Simulation summary

When SnSi11 (Pmm2) (on the lattice of GeSi11) is calculated with GGA-PBE (remark: doubtful: the gap is so narrow that the bands may be crossed or inverted), the calculated band gap is 0.13 eV.
We ran GGA-PBE on alpha-GeTe (R3m) and found that its cell volume per atom is 28.9 Å3/atom. When GeTe (Fm-3m) is measured, the volume is 27.27 Å³/atom (diffraction).
We ran r2SCAN meta-GGA on RbKNb2O6 (P4/mmm) (+1.6% uniaxial strain along [001], other dimensions held) (remark: doubtful) and found that its electron band mass is 0.42 mₑ.
When Al₅BN₃P₃ (#8) is calculated with GGA-PBEsol, the near-Fermi-level density of states (DOS, window half-width ≈ 0.4 eV) is 0.072 states/eV per atom.
When HgS₄Zn₃ (#156) (+0.75% biaxial strain parallel to (0001)) is calculated with DFT-LDA, the electron band mass is 0.11 mₑ.
When sodium ferrite (#12) (+1% biaxial strain parallel to (001)) is calculated with PBE+U, the maximum atom-resolved spin moment is 4.182 μ_B. Measurements on unstrained NaFeO2 (β, Pna21) find an ordered moment of 4.2 μB (for Fe, 290 K).
We ran GFN1-xTB (tight binding) on a 2D slab of SSeW (biaxially strained in plane by -0.8%) (remark: without LO-TO splitting) and found that its highest optical phonon frequency at Γ is 426 cm⁻¹.
When Sr3GeTe (P3m1) is calculated with GGA-PBEsol (remark: doubtful), the direction-averaged hole mass m_h (harmonic mean) is 0.579 mₑ.